Calculations on tetragonal Na$_2$AgAsSe$_4$ [No. 82] (at the lattice parameters of Na$_2$AgAsS$_4$) with DFT-PBEsol yield a min. optical phonon freq. at Γ (imag. as negative) of -53.59 1/cm. With DFT-r2SCAN, we obtain for monoclinic SnTiO$_3$ [No. 11] an average distance from the Sn site to its 5 nearest neighbors of 2.443 Å. Calculations on tetragonal Sc$_2$ZrGaC [No. 123] with DFT-PBEsol yield a density of states within about 0.4 eV of the Fermi energy of 0.393 states/eV per atom. With PBEsol+DMFT, we obtain for hexagonal FeGe [P6/mmm] (-3% biaxial strain in the (10-10) plane) a computed band gap E$_g$ of 0.00 eV. Experimentally, unstrained FeGe (hexagonal kagome (CoSn type), P6/mmm) has a band gap of 0 eV (metallic, no gap). Calculations on cubic BaSrYAsO$_6$ [No. 216] with DFT-PBEsol yield a volume of 13.2 Å³ per atom. With PBEsol+SOC, we obtain for cubic MgLu$_3$N [No. 221] a volume of 20.5 Å³ per atom. Calculations on monoclinic Cs$_4$AuLiAs$_2$ [No. 12] with DFT-PBEsol yield a min. optical phonon freq. at Γ (imag. as negative) of 37.02 1/cm. Calculations on rhombohedral TiVO$_3$ [No. 161] with DFT-PBEsol (remark: not the ground state) yield a maximum site-projected spin moment of 1.100 μB.